DFT results

crystal  space group  theory  mean atomic volume of the structure optimised with a machine-learned potential and not with DFT [Å³/atom]  MLIP formation energy (MLIP-relaxed structure, no DFT relaxation) [eV per atom]  energy relative to competing phases from a machine-learning potential, on a geometry optimized with the potential but not with DFT [meV per atom]  lab value
Ba2CoRuO6  Fm-3m  a learned potential, on a structure that the potential relaxed and DFT didn't  12.57  -2.027  46  -
RbKTl4S3  P1  a learned potential, on a structure that the potential relaxed and DFT didn't  30.51  -0.625  25  -
AlFe3O6  #5  a learned potential, on a structure that the potential relaxed and DFT didn't  10.40  -2.067  121  -
Cs4CrF6  C2/m  a learned potential, on a structure that the potential relaxed and DFT didn't  24.52  -2.832  67  -
GaMgNi2  #225  a learned potential, on a structure that the potential relaxed and DFT didn't  12.64  -0.357  17  -
Na2Si7N10  Cm  a learned potential, on a structure that the potential relaxed and DFT didn't  10.52  -1.031  175  -
BiCoCsO4  #173  a learned potential, on a structure that the potential relaxed and DFT didn't  19.96  -1.138  211  -
F3LiMn  #146  a learned potential, on a structure that the potential relaxed and DFT didn't  12.53  -3.005  77  -
La3In  Pm-3n  a learned potential, on a structure that the potential relaxed and DFT didn't  32.95  -0.265  75  La3In (Pm-3m): volume 32.88 Å³/atom (diffraction)
La4NaNiO8  #12  a learned potential, on a structure that the potential relaxed and DFT didn't  13.63  -3.055  25  -
MnNi3O5  #11  a learned potential, on a structure that the potential relaxed and DFT didn't  9.66  -1.384  89  -
C2LiNbSc2  #194  a learned potential, on a structure that the potential relaxed and DFT didn't  15.94  -0.536  44  -